Computed values

According to DFT-r2SCAN, Ni₂Al₃ in I4/mmm, No. 139 has a density of states within about 0.2 eV of the Fermi level of 0.249 states/eV per atom.
According to DFT-r2SCAN, ordered NbCoSi₀.₅Ge₀.₅ in P4̄m2, No. 115 (+2.4% uniaxial deformation along [001]) (remark: doubtful) has a hole mass (harmonic mean over directions) of 0.576 m_e.
According to DFT-HSE06, Hf₃SSe₃Te₂ in Cm, No. 8 (-1.5% uniaxial deformation along [010]) (remark: doubtful) has a calculated band gap of 0.31 eV.
At the rVV10 level, C₂₀H₁₂N₄S₄ in C2/c, No. 15 (under an applied pressure of 3 GPa) shows a volume of 9.6 Å³ per atom. In the lab, C20H12N4S4 (C2/c) at ambient pressure shows a volume of 11.37 Å³/atom (293 K, diffraction).
According to DFT-PBEsol, NiAu₃In in I4mm, No. 107 (+2% equibiaxial strain in (100)) has a volume of 16.5 Å³ per atom.
At the DFT-r2SCAN level, La2FeRhO6 in R-3 shows a net moment of 0.50 μB per atom.
At the DFT-PBEsol level, ordered Cd₀.₅Zn₀.₅S in P4̄m2, No. 115 (+0.8% equibiaxial strain in (110)) shows a strain normal to the (110) plane of -1.109 %.
According to r2SCAN+D4, NiAs-type BaO has a volume of 20.4 Å³ per atom.
According to MS2, TaAgGa₂ in P4/mmm, No. 123 has an energy of formation of -0.10 eV per atom.
According to DFT-HSE06, FeSi-type MnSi has a net moment of 1.20 μB per atom. Experiment gives MnSi (P213) a saturation moment per atom of 0.2 μB (below Curie temperature).
At the DFT-r2SCAN level, MnFe₃Co₂Ni₄ in Pmm2, No. 25 shows a net moment of 1.89 μB per atom.
At the DFT-r2SCAN level, LuFeGe₂ in Cmcm, No. 63 shows a density of states within about 0.2 eV of the Fermi level of 0.764 states/eV per atom.